First-principles data

| formula | symmetry | system | method | remark | result | lab value |
|---|---|---|---|---|---|---|
| B8P7N | No. 156 | - | GFN1-xTB (tight binding) | - | bulk elastic modulus 177 GPa | - |
| ScInN2 | No. 115 | - | PET-MAD-S 1.6 (machine-learned potential) | without LO-TO splitting | maximum zone-center phonon frequency (no LO-TO splitting) 585 1/cm | - |
| δ-TiH2 | Fm-3m | - | DFT (LDA) | - | density of states within about 0.2 eV of the Fermi energy 0.558 states/eV per atom; mean magnitude of the group velocity on the Fermi surface 1.959 10⁵ m/s; direction-averaged Drude plasma frequency 3.014 eV; ρ × λ (directional average) 10.41 10⁻¹⁶ Ω m² | - |
| LaPb3 | No. 221 | at 8 GPa | DFT-PBEsol | doubtful | mean magnitude of the group velocity on the Fermi surface 5.740 10⁵ m/s | - |
| LiPt | No. 187 | - | DFT-PBE | - | product of resistivity and electron mean free path along the c direction 28.68 10⁻¹⁶ Ω m² | - |
| gamma-TiAl | No. 123 | -0.8% uniaxial strain along [110] | DFT (LDA) | - | calculated bandgap 0.00 eV | unstrained TiAl (phase not stated): band gap 0 eV (metallic, no gap) |
| TaP | No. 109 | at 4 GPa | DFT-PBEsol | - | G_VRH 125.8 GPa; modulus of elasticity (Hill average) 320.4 GPa; C11 392.1 GPa; C12 200.5 GPa; C13 161.1 GPa; C33 318.2 GPa | - |
| Al4P3N | No. 215 | - | DFT-PBEsol | - | formation enthalpy -0.64 eV/atom | - |
| MgAl2Se4 | No. 227 | - | DFT-r2SCAN | - | formation enthalpy -1.12 eV/atom | - |
| ferroelectric LiNbO3 | - | at 16 GPa | PET-OMAD-S (machine-learned potential) | without LO-TO splitting | maximum zone-center phonon frequency (no LO-TO splitting) 914 1/cm | LiNbO3 (R-3) at ambient pressure: highest zone-centre phonon 738 cm⁻¹ (powder, Raman scattering) |
| W2CSi | Pmm2 | - | DFT (LDA) | - | volume 12.8 A^3/atom | - |
| CdZnSSe | No. 156 | - | DFT-PBEsol | - | volume 23.5 A^3/atom | - |